Computed values

FeIr8 [I4/mmm], +3% biaxial strain in the (001) plane
functional: HSE
mean density of states in a window of roughly ±0.2 eV centred on EF: 0.704 states/eV per atom
spin polarisation of the electronic states near the Fermi level: 18.25 %
maximum local spin moment: 3.646 Bohr magnetons

Cu2GeS3 [Imm2]
functional: HSE
remark: doubtful
calculated band gap Eg: 0.7 eV
measured: Cu2GeS3 (Cc): band gap = 1.65 eV (powder, 295 K, quantum-efficiency edge)

Mg4SeSTe2 [Aem2]
functional: GGA-PBEsol
Debye temperature derived from elastic moduli: 222.3 K

BaScB2O6 [R-3]
functional: GGA-PBEsol
mean density of states in a window of roughly ±0.2 eV centred on EF: 0.564 states/eV per atom

Cd4SeSTe2 [I-4]
functional: GGA-PBEsol
heat of formation: -0.5 eV atom⁻¹

GaNbO4 [Pnc2]
functional: HSE
calculated min. direct gap: 4.795 eV

EuCu2Ga2 [P4/nmm]
functional: GGA-PBEsol
bulk modulus K: 85 GPa

ScTiPt [P-62m]
functional: optB86b-vdW
calculated band gap Eg: 0.0 eV

BaAg2SiO3Se [Cmm2], -1% biaxial strain in the (100) plane
functional: revPBE0
calculated band gap Eg: 2.2 eV

RuB [Immm]
functional: r²SCAN
cell volume per atom: 10 Å^3/atom

CsGeBiI6 [P312]
functional: GGA-PBEsol
C33: 8.54 GPa
C44: 4.07 GPa
Poisson's ratio (Voigt–Reuss–Hill average): 0.349
polycrystalline longitudinal elastic wave velocity vl: 1.756 km/s
S-wave velocity of the polycrystalline material: 0.845 km/s
Debye temperature derived from elastic moduli: 77.22 K

C12Cl8N4S2 [C2/m]
functional: r2SCAN+D3(BJ)
mean distance between the S site and its first-shell neighbors: 1.638 Å

KH2PO3Se [Cm]
functional: GGA-PBEsol
shear modulus (VRH average): 14.44 GPa
aggregate Young's modulus Y (VRH): 35.96 GPa
Poisson's ratio (Voigt–Reuss–Hill average): 0.246
polycrystalline longitudinal elastic wave velocity vl: 3.908 km/s
S-wave velocity of the polycrystalline material: 2.270 km/s

Au3Ni4 [C2/m], on the lattice of Rh3Ni4
functional: mBEEF
mean density of states in a window of roughly ±0.2 eV centred on EF: 0.864 states/eV per atom
spin polarisation of the electronic states near the Fermi level: -65.06 %
maximum local spin moment: 0.680 Bohr magnetons

A-type Y2O3, -2% uniaxial strain along [11-20]
functional: GGA-PBEsol
average electron effective mass: 0.78 m_e

Cu3In2 [C2/m]
functional: PET-OMAD-S (machine-learned potential)
cell volume per atom: 16 Å^3/atom